DFT (LDA) predicts that Hf3TiO8 (space group P-4m2) has a volume of 10.3 A^3/atom.
PET-OMAD-S (machine-learned potential) gives Ga3P2N (space group Cmc2_1) a heat of formation of -0.38 eV/atom.
DFT-PBEsol predicts that Cu2GeSTe2 (space group P3m1) (on the lattice of Sn2GeSTe2) has a mean density of states in a window of roughly ±0.2 eV centred on EF of 0.992 states/eV per atom.
DFT-PBEsol gives Pd2GeSi (space group P2_1) (on the lattice of Ni2GeSi) a calculated energy gap of 0.00 eV.
DFT (r2SCAN) gives MgAl3B8 (space group Pmmm) (+3.6% biaxial strain in the (001) plane) a mean density of states in a window of roughly ±0.4 eV centred on EF of 0.113 states/eV per atom, a strain energy of 32.01 meV atom⁻¹ and an average in-plane normal stress (+ tensile, − compressive) of 14.94 GPa.
AM05 gives NaCrN2 (space group I-42d) (+1.6% biaxial strain in the (001) plane) a magnetic moment of 0.21 μ_B/atom.
DFT-PBE gives ScGaAlN3 (space group Imm2) (+1% biaxial strain in the (001) plane) a volume of 10.2 A^3/atom.
PBE+D3(BJ) gives Mo4Se5Te3 (space group Pm) a heat of formation of -0.51 eV/atom.
PBE+D3(BJ) predicts that ZnTe (space group R3m) has an E − EWZ of -4.75 meV atom⁻¹.
mBJ gives NaLaHf2O6 (space group I-42m) a calculated energy gap of 4.09 eV.
DFT-PBE gives a two-dimensional crystal of HfSnSe4 (on the lattice of TiSnSe4) a vacuum work function of 5.53 eV.
PET-OMat-S (machine-learned potential) predicts that ZrN (space group Fm-3m) (on the lattice of TiN) has a shear modulus (VRH average) of 168.6 GPa, a Young's modulus (Voigt–Reuss–Hill average) of 464.8 GPa, an elastic tensor component C11 of 1363 GPa, an elastic tensor component C12 of 275.1 GPa and an elastic tensor component C44 of 55.37 GPa. Measurements on unstrained ZrN (cubic, Fm-3m) find a Young's modulus of 500 GPa. Measurements on unstrained ZrN (rock salt, Fm-3m) find a shear modulus of 153 GPa (average shear modulus).
DFT-PBE predicts that Fe2CoPdNi4 (space group C2/m) (-1.5% uniaxial strain along [010]) has a distance from Pd to its farthest first-shell neighbor of 2.575 Å and a ⟨ε⊥⟩ of 0.589 %.
DFT (LDA) gives ZrTiS4 (space group Pmmn) (remark: doubtful: it relaxed to a cell whose proportions differ from the given one's by over 8%) a volume of 20.7 A^3/atom.
DFT (r2SCAN) gives SrCu2O3 (space group Cmmm) (at 3 GPa) a volume of 12.8 A^3/atom.
MS2 predicts that Bi2O2Se (space group I4/mmm) has a volume of 18.2 A^3/atom. In experiments on it, the volume is 18.49 Å³/atom (diffraction).
DFT-PBE gives Hg2SeTe (space group Amm2) (remark: doubtful) an average distance from each atom to its closest neighbor of 2.812 Å.
DFT-PBEsol predicts that Ta2VC3 (space group C2/m) (C2/m order) has a mean density of states in a window of roughly ±0.4 eV centred on EF of 0.414 states/eV per atom and an E − E(Immm ordering) of -3.410 meV atom⁻¹.
DFT-PBEsol gives Hf3ZrO8 (space group Amm2) (-2.4% uniaxial strain along [010]) an a of 3.613 Å, a b-axis length of 6.949 Å, a c lattice constant of 10.31 Å, a density of 9.679 g/cm3, an average distance from each atom to its closest neighbor of 2.051 Å and a minimum first-shell distance around Zr of 2.048 Å.
PET-OMat-S (machine-learned potential) predicts that Li2Mn3VO8 (space group C2/m) has a volume of 10.7 A^3/atom.
SevenNet-0 (machine-learned potential) predicts that PbBi (space group P4/mmm) (on the lattice of NaBi) has a compression modulus of 69 GPa.
DFT-PBEsol predicts that MgBiVO5 (space group P2_1/c) (+2.4% biaxial strain in the (001) plane) has a calculated energy gap of 3.08 eV.
HSEsol predicts that 10H-ZnS (+2.4% uniaxial strain along [0001]) has a calculated energy gap of 2.97 eV. In the lab, unstrained ZnS (sphalerite, F-43m) shows a band gap of 3.6 eV.
DFT-PBE predicts that a two-dimensional crystal of InSbTe3 (+3% biaxial strain in its plane) (remark: doubtful) has a mean density of states in a window of roughly ±0.2 eV centred on EF of 0.092 states/eV per atom.
DFT-PBEsol gives GaAlPSb (space group Pmm2) an a of 4.089 Å, a b-axis length of 4.095 Å, a c lattice constant of 5.802 Å, a density of 4.265 g/cm3, an average distance from each atom to its closest neighbor of 2.462 Å and a minimum first-shell distance around Sb of 2.595 Å.
MS2 predicts that a two-dimensional crystal of TiMo3S6Se2 (+3% biaxial strain in its plane) (remark: doubtful) has an EA of 5.92 eV.
DFT-PBEsol predicts that Be5Fe2Al4 (space group C2/m) (+1.2% biaxial strain in the (001) plane) has a mean density of states in a window of roughly ±0.4 eV centred on EF of 0.377 states/eV per atom.
MS2 gives ScAlP2 (space group P3m1) a hole conductivity effective mass (directional harmonic mean) of 1.911 m_e.
DFT-PBE predicts that TiMoSi2 (space group Pmc21) (+2.25% biaxial strain in the (100) plane) has a volume of 14.7 A^3/atom.
CHGNet 0.3.0 (machine-learned potential) gives TiSiO4 (space group C2) (-1% biaxial strain in the (001) plane) a volume of 20.4 A^3/atom.
GW (G0W0@PBE) gives zinc-blende GeC a calculated energy gap of 2.25 eV.
PBE+U predicts that Ca2IrMnO6 (space group P2_1/c) has an a of 5.453 Å, a b-axis length of 5.689 Å, a c lattice constant of 9.338 Å and an angle β between the conventional lattice vectors a and c of 125.2 deg.